Computed values

CuSeO₃ (P1̄, triclinic), at 8 GPa
functional: r2SCAN+D4
remark: not the ground state
maximum atom-resolved spin moment: 0.668 μB
experimental value: CuSeO3 (monoclinic, P21/c) at ambient pressure: ordered moment = 0.46 μB (for Cu, 1.5 K, neutron diffraction)

Ag₂TiF₆ (P3̄1m, trigonal)
functional: WC
calculated minimum vertical band gap: 2.552 eV

LaBiO₂Te (I4mm, tetragonal)
functional: PBEsol
bulk modulus B0: 74 GPa

KIrTe2 (P-3m1)
functional: MS2
mean atomic volume: 27.7 Å³/atom

Ca₂Ga₂Al₂Se₇S (Pm, monoclinic)
functional: PET-OMat-S (machine-learned potential)
mean atomic volume: 26.6 Å³/atom

CdZn₅S₆ (P4̄m2, tetragonal)
functional: PET-OMat-S (machine-learned potential)
direction-averaged lattice contribution to the thermal conductivity at 300 K: 13.30 W/m·K
κL (⊥ c, 300 K): 14.41 W/m·K
phonon thermal conductivity along the c-axis at 300 K: 11.07 W/m·K
average lattice thermal conductivity of the isotopically pure crystal at 300 K: 14.10 W/m·K

IrNiSi (P4₂/mmc, tetragonal)
functional: LDA
density of states N(E) averaged over approximately EF ± 0.2 eV: 0.402 states/eV per atom
G_Hill: 82.65 GPa
VRH Young's modulus: 222.9 GPa
C11: 336.9 GPa
C12: 224.6 GPa
C13: 166.8 GPa

Ba4La2AlInO2 (I4/mmm)
functional: HSE06
calculated energy gap: 0.00 eV

stannite Cu₂CdSiTe₄
functional: PET-OMat-S (machine-learned potential)
mean atomic volume: 28.7 Å³/atom

MnGaAl (P42/mmc)
functional: PBEsol
remark: without LO-TO splitting
maximum zone-center phonon frequency (no LO-TO splitting): 395 1/cm

Cr₂Ga (I4/mmm, tetragonal)
functional: GAM
mean atomic volume: 12.4 Å³/atom

LaRu₂P₂ (I4/mmm, tetragonal)
functional: r2SCAN
D_calc: 7.522 g/cm³
mean nearest-neighbour distance: 2.506 angstrom
cell length a: 4.025 angstrom
lattice constant c: 10.98 angstrom
mean La-site bond distance (CN = 16): 3.334 angstrom
experimental value: a = 4.025, c = 10.662 Å (ThCr2Si2-type tetragonal, powder X-ray diffraction)